DFT results

Crystal  Space group  System  Functional  Volume [Å³/atom]  observed
CaF2-type Al2Pt  -  -2.4% uniaxial strain along [001]  LAK  17.2  unstrained Al2Pt (Fm-3m): volume = 17.20 Å³/atom (diffraction)
CaGa3La2  P4/mmm  -  HSE  26.2  -